Calculated properties

CaMg2Bi2 (P-3m1) / r²SCAN+rVV10 / single-crystal elastic constant C11: 78.5 GPa / single-crystal elastic constant C12: 26.6 GPa / single-crystal elastic constant C13: 20.6 GPa / single-crystal elastic constant C33: 69.7 GPa / single-crystal elastic constant C44: 28.3 GPa / single-crystal elastic constant C14: 3.9 GPa
PdTaF6 (I4/mmm) / HSE06 / magnitude of the largest Pd magnetic moment within atomic spheres: 0.81 μB
CaIn2S4 (P4122) / r2SCAN / enthalpy of formation: -1.2 eV per atom
NaTl3Th2Te6 (C2/m) / r²SCAN+rVV10 / n(Te 5s) per atom summed over filled states: 1.7 / mean energy of the filled tellurium 5s states measured from the valence band edge: -10.53 eV / n(Te 5p) per atom summed over filled states: 4.5 / mean energy of the filled tellurium 5p states measured from the valence band edge: -2.04 eV
Ca2InAlSe5 (Cmc2_1) / r²SCAN+rVV10 / ratio of bulk modulus to shear modulus: 2.22 / longitudinal sound velocity vL: 3.97 km s⁻¹ / shear sound velocity: 2.11 km s⁻¹ / average elastic wave velocity vm: 2.36 km s⁻¹ / Debye temperature: 242 K / κ_min: 0.54 W m⁻¹ K⁻¹
LaPt3Cu2 (P6/mmm) / r2SCAN / principal component of the electric field gradient at the lanthanum site: 6.74 ×10²¹ V/m² / La-site field-gradient asymmetry parameter: 0.00 / magnitude of the La quadrupole coupling constant: 33.6 MHz / max. NQR freq. (La): 7.19 MHz / principal component of the electric field gradient at the copper site: -5.87 ×10²¹ V/m² / Cu-site field-gradient asymmetry parameter: 0.00
Mn4AuGaC2 (P-6m2) / r2SCAN / imaginary dielectric function ε2 (interband only) at 3 eV: 14 / imaginary dielectric function ε2 (interband only) at 5 eV: 11
La8Cu2Al (C2/m) / r2SCAN / n(La 5d) per atom summed over filled states: 2.3 / occupied La 5d band centre relative to EF: -1.21 eV / n(La 4f) per atom summed over filled states: 0.1 / occupied La 4f band centre relative to EF: -0.89 eV / n(Cu 3d) per atom summed over filled states: 9.6 / occupied Cu 3d band centre relative to EF: -3.17 eV
PtAsP (P2_1/c) / r2SCAN / enthalpy of formation: -0.6 eV per atom
Zr2Ti4Zn3C3 (C2/c) / r2SCAN / ρλ along the worst axis: 47.6 ×10⁻¹⁶ Ω m²
Y3Au4Al7 (C2/m) / r2SCAN / bulk modulus K: 107 GPa
CsK2TaPo4 (I-42m) / r²SCAN+rVV10 / enthalpy of formation: -0.7 eV per atom
LiZnPS4 (lithium zinc thiophosphate) (I-4) / GW (G0W0 from r²SCAN) / calculated minimum direct band gap: 5.04 eV / quasiparticle renormalization factor Z at the VBM: 0.77 / quasiparticle renormalization factor Z at the CBM: 0.80 / calculated band-gap energy (incl. SOC): 4.63 eV / calculated minimum vertical band gap in the presence of SOC: 5.04 eV; vs experiment: optical gap 3.38 eV (at an unstated temperature)
KCaCd2F8 (Pmmm) / r²SCAN shifted to the HSE06 gap / long-wavelength index of refraction: 1.52 / ε_inf: 2.31 / n(589 nm): 1.54 / long-wavelength Δn: 0.111 / birefringence (λ = 589 nm): 0.124 / direct absorption edge (α = 1 μm⁻¹): 2.87 eV
LaRuZn (P2_1/c) / r2SCAN / optical dielectric constant (real part, 633 nm): 0.13 / imaginary relative permittivity (2nk) at 633 nm: 28
TlPbUCl6 (P-31c) / r²SCAN+U / width of the fully spin-polarized energy window below the VBM: 2.33 eV / fully spin-polarised energy range at the bottom of the conduction band: 0.04 eV
Li2Ba2UN4 (C2/m) / HSE06 / calculated minimum direct band gap: 1.94 eV / calculated band-gap energy (incl. SOC): 1.94 eV / calculated minimum vertical band gap in the presence of SOC: 1.94 eV
NbMnNi6 (P4/mmm) / r2SCAN / bulk modulus K: 204 GPa
Nb7Fe3B8 (P6/mmm) / r2SCAN / Nb 4d partial density of states at the Fermi level per eV per Nb atom: 0.38 / Fe 3d partial density of states at the Fermi level per eV per Fe atom: 0.43 / B 2p partial density of states at the Fermi level per eV per B atom: 0.078
Sc6CoSn2 (P-62m) / r2SCAN / imaginary dielectric function ε2 (interband only) at 3 eV: 12 / imaginary dielectric function ε2 (interband only) at 5 eV: 8.6
Ta4NbW4 (I4/mmm) / r2SCAN / bulk modulus K: 245 GPa
AgPdInF6 (P4_2nm) / r2SCAN / mean Pd spin moment together with the spin it induces in its surroundings: 2 μB
FeCo6Ga (P-6m2) / r2SCAN / n(Ga 4p) per atom summed over filled states: 2.9 / occupied Ga 4p band centre relative to EF: -4.42 eV
ScNb5Ru6 (P2/m) / r2SCAN / Bader volume averaged over Sc sites: 9.2 Å^3 / Bader volume averaged over Nb sites: 13.5 Å^3 / Bader volume averaged over Ru sites: 18.8 Å^3
ScSiTe3 (P-31m) / GW (G0W0 from r²SCAN) / calculated minimum direct band gap: 2.02 eV / quasiparticle renormalization factor Z at the VBM: 0.77 / quasiparticle renormalization factor Z at the CBM: 0.74 / calculated band-gap energy (incl. SOC): 1.37 eV / calculated minimum vertical band gap in the presence of SOC: 1.86 eV
Sc2ZrIr2 (P-3m1) / r2SCAN / σ_abs/V for a small spherical nanoparticle in water at λ = 400–700 nm: 13 μm²/μm³ / σ_abs/V for a small spherical nanoparticle in water at λ = 700–1350 nm: 6.1 μm²/μm³
ZrTa2Tc3 (P4/mmm) / r2SCAN / optical dielectric constant (real part, 633 nm): 24 / imaginary relative permittivity (2nk) at 633 nm: 26
AgCuO2 (C2/m) / r2SCAN / wavelength of the dip in reflectivity: 570 nm / reflectivity at the dip wavelength: 29 %
BaNdCo2O5 (P4/mmm) / r2SCAN / TN (without 4f moments): 175 K / magnetic ordering temperature in the mean-field approximation with 4f moments omitted: 252 K / θCW without 4f moments: 61 K / magnon energy bandwidth: 71 meV / largest spin-wave velocity: 12 km s⁻¹ / slowest spin-wave velocity vsw: 6.2 km s⁻¹
U(PO4)F (Pnma) / r²SCAN+U / valence-band separation Ev1 − Ev2 within the VBM spin channel: 0.00 eV
K3AuS2 (R-3c) / r²SCAN+rVV10 / V/N: 31 Å³ per atom
V6FeRh (Cmmm) / r2SCAN / g(EF): 0.68 per eV per atom